1. Bi2Ge2O7 (Fd-3m): PET-OMAD-S+D3(BJ) (machine-learned potential) V/N 11.8 Å^3/atom
2. Mn12Si5 (R32): PET-OMat-S (machine-learned potential) V/N 11.7 Å^3/atom
3. CaPt5 (P6/mmm): DFT (r2SCAN) mass per unit volume 15.46 g cm⁻³, mean nearest-neighbour distance 2.750 Å, lattice parameter a 5.358 Å, c lattice constant 4.388 Å, average nearest-neighbor distance at the 6-coordinate Ca site 3.094 Å; vs measured: a = 5.322, c = 4.368 Å
4. wurtzite CdO (P63mc), started as Cmc21: RPA@r²SCAN ΔHf -1.18 eV/atom; vs measured: CdO (monteponite, Fm-3m): formation enthalpy = -258.2 kJ/mol, or -1.338 eV/atom
5. GaMg₄Pt₂Sn (P6̄m2), uniaxial ε_[11̄00] = +1%, ε⊥ = 0: hybrid DFT (HSE06) DOS within ~0.2 eV of EF 0.147 states/eV per atom
6. Ba₃HfO₉Ti₂ (Amm2), -2.25% biaxial strain parallel to (010), zero out-of-plane strain: DFT (r2SCAN) (remark: doubtful) strain-induced change in total energy 17.84 meV per atom
7. Au2TeBr6 (R-3): r²SCAN+D3(BJ) lowest ω_opt(Γ) (< 0 if imaginary) 28.47 cm-1
8. Bi₂FeO₈Rh (Cmmm): DFT (r2SCAN) DOS within ~0.4 eV of EF 0.344 states/eV per atom, spin polarization around the Fermi energy -19.83 %, maximum site-projected spin moment 4.033 Bohr magnetons
9. AsMnMo (P4̄3m): DFT-PBEsol ΔHf 0.02 eV/atom
10. CsSe₂Ti (C2/c): DFT (r2SCAN) maximum site-projected spin moment 0.878 Bohr magnetons
11. Al₄Cr₃Ru (P4/mmm): WC DOS within ~0.2 eV of EF 0.533 states/eV per atom, spin polarization around the Fermi energy -35.18 %, maximum site-projected spin moment 2.672 Bohr magnetons
12. Al₅Co₄Cu (R3̄m), biaxially strained by +2% in the (0001) plane: DFT-PBEsol V/N 11.9 Å^3/atom
13. LaNi₄Si (Cmmm): DFT-PBEsol ΔHf -0.57 eV/atom
14. Ni₃Pb₄PdPt₄ (I4mm), biaxially strained by +3% in the (100) plane: TM DOS within ~0.4 eV of EF 0.797 states/eV per atom
15. C₈H₁₆N₂O₈S₂ (P1̄), -0.5% uniaxial deformation along [001]: HSE06+D3 calculated band gap Eg 4.79 eV
16. Al₇InN₂P₆ (Pmm2), uniaxial ε_[010] = +2.4%, ε⊥ = 0: GFN1-xTB (tight binding) strain-induced change in total energy 4.115 meV per atom, uniaxial stress (tension positive) 2.652 GPa
17. S₇TeW₄ (R3m): GLLB-SC average electron effective mass 0.60 mₑ
18. Cd₃F₂Sn (Cmcm), pressurized to 1 GPa: DFT (r2SCAN) V/N 19.5 Å^3/atom
19. BaCoO₈SSe (Cm), ↑↑↓ spin order: DFT (r2SCAN) (remark: doubtful) total energy relative to the calculation initialised with parallel magnetic moments 1.364 meV per Co atom
20. cesium hexafluoromanganate(IV) (P3̄m1), biaxially strained by -2% in the (0001) plane: vdW-DF-cx net magnetization 0.33 μB/atom
21. B4NP2As (Pmm2), at 1 GPa: GFN1-xTB (tight binding) (remark: doubtful: it relaxed to a cell whose proportions differ from the given one's by over 8%) V/N 13.7 Å^3/atom
22. Rh3Cu2Ag2 (Amm2): DFT (LDA) DOS within ~0.4 eV of EF 0.985 states/eV per atom, maximum site-projected spin moment 0.001 Bohr magnetons
23. monoclinic arsenic tritelluride: PET-OMat-S+D3(BJ) (machine-learned potential) V/N 27.5 Å^3/atom; vs measured: volume = 28.47 Å³/atom (diffraction)
24. AsBa₂GaPd₆ (R3̄m): hybrid DFT (HSE06) lowest ω_opt(Γ) (< 0 if imaginary) 50.21 cm-1
25. Hg₂Mg₃S₄Se (I4̄m2): DFT (LDA) average electron effective mass 0.15 mₑ
26. potassium hexachlorocadmate (R3̄c), biaxially strained by -3% in the (0001) plane: MACE-MPA-0 (machine-learned potential) V/N 29.2 Å^3/atom; vs measured: unstrained K4CdCl6 (R-3c): volume = 28.41 Å³/atom (diffraction)
27. Ru2Co3Ni (Pm), at 3 GPa: DFT-PBEsol net magnetization 0.70 μB/atom
28. Ge₅NiPt₄Ti₅ (R3m), pressurized to 3 GPa: DFT-PBEsol average electron effective mass 2.25 mₑ
29. O₅RaRhSr₂ (Immm), in the BaSr₂RhO₅ lattice: hybrid DFT (HSE06) calculated band gap Eg 0.00 eV
30. GaNiZr₄ (P4/mcc), pressurized to 6 GPa: AM05 DOS within ~0.4 eV of EF 1.148 states/eV per atom
31. CrMn₆Mo₃V₂ (I4mm): MGGAC DOS within ~0.4 eV of EF 0.916 states/eV per atom
32. FePd2Co2Pt4 (Cm): DFT-PBEsol DOS within ~0.2 eV of EF 0.964 states/eV per atom, spin polarization around the Fermi energy -39.44 %, maximum site-projected spin moment 3.052 Bohr magnetons